Simulation summary

compound & space group & case & method & result & observed \\
\hline
cubic perovskite TlNiF3 & - & - & SevenNet-l3i5 (machine-learned potential) & highest zone-center phonon frequency of the computed cell 446.0 1/cm & - \\
WC-type NbN & - & P = 9 GPa & DFT-PBEsol & lattice parameter a 2.903 Å; c-axis lattice parameter 2.831 Å; crystallographic density D_x 8.594 g cm⁻³; mean distance to the closest neighbouring atom 2.194 Å; smallest first-neighbour distance of nitrogen 2.194 Å; largest N–ligand distance in the first coordination shell 2.194 Å & NbN (WC type, P-6m2) at ambient pressure: a = 2.95 Å (Nb-rich limit of homogeneity range); NbN (phase not stated) at ambient pressure: density = 8.47 g/cm³ \\
Bi2AlFeO6 & No. 146 & - & SevenNet-l3i5 (machine-learned potential) & C44 50.31 GPa; polycrystalline Poisson's ratio ν (Hill average) 0.266; longitudinal sound velocity v_l (polycrystalline) 4.671 km s⁻¹; polycrystalline transverse sound velocity 2.639 km s⁻¹; Debye temperature Θ_D from the average sound velocity 380.5 K & - \\
NiAg2Al3 & No. 123 & -1.5% isotropic strain within the (001) plane & PET-OMat-S (machine-learned potential) & strain-induced change in total energy 1.470 meV per atom; average of the two in-plane principal stresses (tension taken as positive) -1.089 GPa & - \\
alpha-Mg & - & +3% isotropic strain within the (10-10) plane & DFT-PBEsol & c-axis lattice parameter 5.244 Å; crystallographic density D_x 1.738 g cm⁻³; mean distance to the closest neighbouring atom 3.158 Å; smallest first-neighbour distance of magnesium 3.158 Å; largest Mg–ligand distance in the first coordination shell 3.282 Å; ε_⊥ (normal to the (10-10) plane) -2.240 % & unstrained Mg (P63/mmc): density = 1.74 g/cm³ (cast); unstrained Mg (hcp, P63/mmc): a = 3.21, c = 5.21 Å (298 K) \\
ZnGeN2 & No. 187 & P = 1.5 GPa & PW91 & density of states within about 0.2 eV of the Fermi energy 0.378 states/eV per atom & - \\
Ge2PBr & - & sheet, +1% biaxial strain in its plane & DFT-PBEsol & ionization energy 5.46 eV & - \\
Ga2NP & No. 156 & P3m1-ordered, unlike-pair fraction 12% & PET-OMat-S (machine-learned potential) & volume per atom 16.0 Å^3/atom & - \\
ZnSiN2 & P21/c & -1.5% biaxial strain in the (001) plane & DFT-PBE & strain-induced change in total energy 5.534 meV per atom; average of the two in-plane principal stresses (tension taken as positive) -4.925 GPa & - \\
NbCoAl2 & No. 123 & +0.75% shear deformation between [110] and [001] & DFT-PBEsol & density of states within about 0.2 eV of the Fermi energy 0.779 states/eV per atom; average Fermi velocity 3.464 10⁵ m/s; near-E_F spin polarization -18.59 %; maximum local spin moment 0.417 Bohr magnetons; strain-induced change in total energy 0.307 meV per atom; tangential stress 0.936 GPa & - \\
Ga3AlSb3As & No. 38 & +2.4% isotropic strain within the (001) plane & DFT-PBE & lattice parameter a 4.415 Å; lattice constant b 8.847 Å; c-axis lattice parameter 11.92 Å; crystallographic density D_x 4.824 g cm⁻³; mean distance to the closest neighbouring atom 2.620 Å; smallest first-neighbour distance of antimony 2.663 Å & - \\
Hf3Nb3CN5 & P4mm & - & AM05 & calculated E_g 0.00 eV & - \\
In2PO5 & No. 2 & -1.5% isotropic strain within the (001) plane & MACE-MPA-0+D3(BJ) (machine-learned potential) & volume per atom 12.6 Å^3/atom & unstrained In2PO5 (P-1): volume = 12.28 Å³/atom (diffraction) \\
FePtPdNi & No. 47 & uniaxial strain ∥ [001]: -1% & PET-OMat-S (machine-learned potential) & volume per atom 13.5 Å^3/atom & - \\
Ba3Mo2O7 & No. 139 & (110) biaxial strain, ε_∥ = -3%, ε_⊥ = 0 & DFT-PBEsol & density of states within about 0.4 eV of the Fermi energy 0.340 states/eV per atom; strain-induced change in total energy 31.73 meV per atom; average of the two in-plane principal stresses (tension taken as positive) -12.48 GPa & - \\
ordered In0.6Al0.4P & No. 44 & - & DFT-PBEsol & wavenumber of the lowest-lying optical phonon at the Brillouin zone centre (negative if imaginary) 58.25 1/cm; relative permittivity ε_r (electronic contribution, averaged over directions) 9.796; static refractive index n(0) averaged over directions 3.130 & - \\